[PBE] Co₂Fe₂Mn (Fmmm, #69), -3% equibiaxial strain in (001), other strain components zero: density of states within about 0.2 eV of the Fermi level = 1.316 states/eV per atom, spin polarisation near the Fermi level = -18.12 %, largest spin moment on one atom = 2.181 μB, energy relative to the unstrained cell = 32.57 meV/atom, mean in-plane stress, positive in tension = -16.95 GPa
[PBE0@PBE] yttrium chloride, freestanding sheet, in the unit cell of InCl₃: electron affinity = 2.67 eV
[SevenNet-0 (machine-learned potential)] Hg₇MgO₈ (P3m1, #156): elastic constant C44 = 8.88 GPa, Poisson's ratio (Hill average) = 0.431, longitudinal speed of sound in a polycrystal = 3.274 km/s, transverse speed of sound in a polycrystal = 1.137 km/s, elastic Debye temperature = 147.9 K
[LDA] PbCo₂V (Fm3̄m, #225): net moment = 0.66 μB per atom
[PBEsol] GdPt2Si2 (I4/mmm): net moment = 1.41 μB per atom
[PBEsol] MgAl2O4 (I4/mmm): volume = 9.9 Å³ per atom [experiment: MgAl2O4 (Fd-3m): volume 9.42 Å³/atom (diffraction)]
[HSE06] Al₄PAs₂Sb (P3m1, #156): calculated band gap = 1.15 eV
[PBE] TiZrBa₂O₆ (Fm3̄m, #225): calculated smallest direct gap = 2.398 eV
[GLLB-SC] In₂Sc₂GaYN₆ (C2, #5), under 2 GPa: calculated smallest direct gap = 2.934 eV
[PBE] CdZn3O4 (Cm), +2.25% biaxial strain in the (001) plane, other dimensions held: calculated band gap = 0.28 eV [experiment: CdZn3O4 (alloy, P63mc): band gap 2.46 eV (film, near-band-edge luminescence)]
[PET-OMat-S (machine-learned potential)] tetragonal PTO (P4mm, #99), under biaxial strain of +2% in the (001) plane: volume = 13.9 Å³ per atom [experiment: unstrained PbTiO3 (P4mm): volume 12.67 Å³/atom (158 K, diffraction)]
[PBEsol] Cd₂PtLi (Fm3̄m, #225): lowest optical phonon at the zone centre (negative if imaginary) = 127.9 cm⁻¹
[PBE] BeHgS2 (R3m): energy of formation = -0.43 eV per atom
[PBEsol] Pr2CuO4 (I4/mmm), -2% uniaxial strain along [100]: lattice constant c = 11.75 Å, density = 7.638 g/cm³, mean distance to the nearest neighbour = 2.141 Å, shortest distance from Pr to its first shell of neighbours = 2.295 Å, longest distance from Pr to its first shell of neighbours = 2.608 Å, mean transverse strain = 0.723 % [experiment: unstrained Pr2CuO4 (I4/mmm): a = 3.96, c = 12.236 Å (298 K, X-ray powder diffraction)]
[PBEsol] Sc₂In₃N₅ (R3̄m, #166): elastic constant C33 = 349.9 GPa, elastic constant C44 = 90.78 GPa
[SCAN] ZrHf₂S₆, freestanding sheet: ionization potential = 6.67 eV